First-principles data

compound & symmetry & observed & method & volume per atom [Å³ per atom] \\
\hline
ErS & F-43m & ErS (Fm-3m): volume 20.15 Å³/atom (diffraction) & PET-OMat-S (machine-learned potential) & 27.8 \\